PET-OMat-S (machine-learned potential) gives rhombohedral Ga4In3P3As4 (R3m) a bulk modulus of 57 GPa.

SCAN+rVV10 gives Pd3In (Pm-3m) (+1.2% biaxial strain in the (110) plane) a density of states within about 0.2 eV of the Fermi level of 0.769 states/eV per atom, a mean Fermi velocity of 3.734 10⁵ m/s, an energy relative to the unstrained cell of 2.938 meV/atom and a mean in-plane stress, positive in tension of 2.773 GPa.

PET-OMat-S+D3(BJ) (machine-learned potential) gives rhombohedral InBi3S6 (R-3m) (R-3m ordering, 17% unlike pairs) a shear modulus (Hill average) of 14.75 GPa, a Young's modulus (Hill average) of 38.95 GPa, a highest zone-centre vibration of the computed cell of 276.6 cm⁻¹, an energy relative to the R3m order of -0.273 meV/atom and a Poisson's ratio (Hill average) of 0.320.

PET-OMAD-S+D3(BJ) (machine-learned potential) gives monoclinic C7H10O5 (P21) (under 1.5 GPa) a volume of 7.8 Å³/atom. As measured, C7H10O5 (P21) at ambient pressure has a volume of 9.03 Å³/atom (100 K, diffraction).